compound, space group, system, observed, method, remark, result
InGa4As5, I-4m2, -, "Ga0.8In0.2As (alloy, F-43m): band gap 1.13 eV (film, 300 K, direct; epitaxial single crystal on (100) GaAs, n = 1e17-1e18 cm-3, electroreflectance)", HSE06 hybrid DFT, -, calculated minimum vertical band gap 1.081 eV
trigonal InGa2PSb2, P3m1, at 2 GPa, -, r2SCAN meta-GGA, -, relative volume change -3.367 %
trigonal BaCe2Se3, P-3m1, -, -, r2SCAN meta-GGA, -, average DOS within approximately ±0.2 eV of the Fermi level 1.608 states/eV per atom; spin polarization near the Fermi level 77.18 %; maximum spin magnetic moment on a single atom 1.173 Bohr magnetons
tetragonal BaAuSn2Ge, I4mm, -, -, HSE06 hybrid DFT, -, bulk modulus K 59 GPa
monoclinic SrCaAg4S4, C2/m, -, -, DFT (PBEsol), -, polycrystalline transverse sound velocity 2.266 km/s; Debye characteristic temperature from elastic data 275.6 K
monoclinic CaRu2S2O4, C2, -, -, DFT (PBEsol), doubtful, net magnetization 0.01 Bohr magnetons per atom
monoclinic Li6H5F, C2/m, -, -, DFT (PBEsol), -, formation enthalpy -0.86 eV atom⁻¹
ZnTe, F-43m, -, "thermal conductivity 0.18 W/(cm K) (cubic, 300 K)", DFT (PBEsol), -, average lattice thermal conductivity at 300 K 21.90 W/(m·K); orientation-averaged phonon thermal conductivity at 300 K for isotopically pure material 23.10 W/(m·K)
AlB4N5, I-4, +1.5% biaxial strain in the (001) plane, -, vdW-DF2, -, calculated minimum vertical band gap 5.484 eV
cubic MgZrIrCo, F-43m, +1.5% biaxial strain in the (110) plane, -, HSE12, -, calculated VBM–CBM gap 0.00 eV
tetragonal Sc2RhZn, P4/mmm, -, -, HSE06 hybrid DFT, doubtful: it includes the strain energy of another functional's geometry, formation enthalpy -0.82 eV atom⁻¹
TaRh5, P-62m, -, -, r²SCAN+SOC, -, average volume per atom 14.3 A^3/atom
monoclinic BaMnSO, P21/m, -, -, PBEsol+DMFT, -, calculated VBM–CBM gap 2.96 eV
tetragonal HfRh4Zn2Si, P4/mmm, -, -, TM, -, average DOS within approximately ±0.2 eV of the Fermi level 0.217 states/eV per atom
monoclinic Co2Cu5Ni, P2/m, -, -, HSE06 hybrid DFT, doubtful: the cell isn't fully relaxed, average DOS within approximately ±0.4 eV of the Fermi level 0.233 states/eV per atom; spin polarization near the Fermi level -5.81 %; largest normal-mode wavenumber at the simulation cell's Brillouin-zone center 249.4 cm^-1; maximum spin magnetic moment on a single atom 2.266 Bohr magnetons; formation energy referenced to the R-3m phases of CoNi3 and CoCu3 0.974 meV atom⁻¹
BiTeF, P63mc, -, -, r2SCAN meta-GGA, -, hole conductivity effective mass (directional harmonic mean) 0.531 m₀
tetragonal germanium(IV) sulfide (GeS2), I-42d, +3% biaxial strain in the (001) plane, unstrained GeS2 (I-42d): volume 22.88 Å³/atom (diffraction), DFT-LDA, doubtful: it relaxed to a cell whose proportions differ from the given one's by over 8%, average volume per atom 22.5 A^3/atom
orthorhombic MgCd2S2Se, Imm2, at 2 GPa, -, PET-MAD-S 1.6+D3(BJ) (machine-learned potential), without LO-TO splitting, highest optical phonon frequency at Γ 367 cm^-1
ZnGeTe2, P3m1, -, -, DFT-LDA, -, hole conductivity effective mass (directional harmonic mean) 0.465 m₀
cubic MgZn2Ir, Fm-3m, -, -, r2SCAN meta-GGA, -, calculated VBM–CBM gap 0.00 eV
orthorhombic BeZnTe2, Pmn21, -, -, PET-MAD-S 1.6+D3(BJ) (machine-learned potential), -, G_VRH 31.40 GPa; E_Hill 78.46 GPa; ν_VRH 0.250; longitudinal acoustic velocity (polycrystalline average) 4.144 km/s; polycrystalline transverse sound velocity 2.394 km/s; Debye characteristic temperature from elastic data 270.7 K
tetragonal NiPt2Co, P4/mmm, -, -, r2SCAN meta-GGA, doubtful: the cell and its end members may not have kept one structure, formation energy referenced to the Pm-3m phases of Ni3Co and Pt3Co -59.30 meV atom⁻¹
monoclinic WMoSiGe3, Cm, -, -, r2SCAN meta-GGA, -, average volume per atom 14.6 A^3/atom
tetragonal Mo2CuRh, I4/mmm, -, -, r2SCAN meta-GGA, doubtful, phonon-limited in-plane resistivity ρab at 300 K 53.59 μΩ·cm; phonon-limited resistivity along the c axis at 300 K 86.22 μΩ·cm; λep 2.078; electron mean free path at 300 K 1.875 nm
Ta4ZrNbC2N4, Cm, -, -, r2SCAN meta-GGA, -, average DOS within approximately ±0.4 eV of the Fermi level 0.321 states/eV per atom; largest normal-mode wavenumber at the simulation cell's Brillouin-zone center 728.5 cm^-1; formation energy referenced to the Pm phases of Ta2NbCN2 and Ta2ZrCN2 2.182 meV atom⁻¹
trigonal BaMg2Sb2, P-3m1, -, volume 31.92 Å³/atom (diffraction), DFT-LDA, -, average volume per atom 30.9 A^3/atom
rhombohedral NaPt2Se3, R-3m, -, -, DFT (PBEsol), -, elastic constant C13 20.48 GPa; elastic constant C33 34.26 GPa; elastic constant C44 6.16 GPa; ν_VRH 0.324; longitudinal acoustic velocity (polycrystalline average) 2.600 km/s; polycrystalline transverse sound velocity 1.327 km/s
rhombohedral H3SBr, R3m, +3% uniaxial strain along [1-100], -, HSE06+D3, -, length of lattice vector a 5.607 Å; ρ 2.421 g/cm3; nearest-neighbor distance averaged over all atoms 1.553 Å; shortest H–neighbor distance in the first coordination shell 1.380 Å; distance from H to its farthest first-shell neighbor 1.386 Å; mean strain normal to the load axis -1.477 %
cubic MgYFe4, F-43m, -, -, r²SCAN+rVV10, -, net magnetization 1.53 Bohr magnetons per atom
Ca6Ni3Pd2Rh, Immm, -, -, HSE06 hybrid DFT, -, formation enthalpy -0.26 eV atom⁻¹
ScAsS2, P1, -, -, DFT (PBEsol), -, lowest q = 0 optical phonon frequency ν_opt (minus sign if imaginary) 64.54 cm^-1
monoclinic ZnGe, Cm, -, -, HSE06 hybrid DFT, -, average DOS within approximately ±0.2 eV of the Fermi level 0.283 states/eV per atom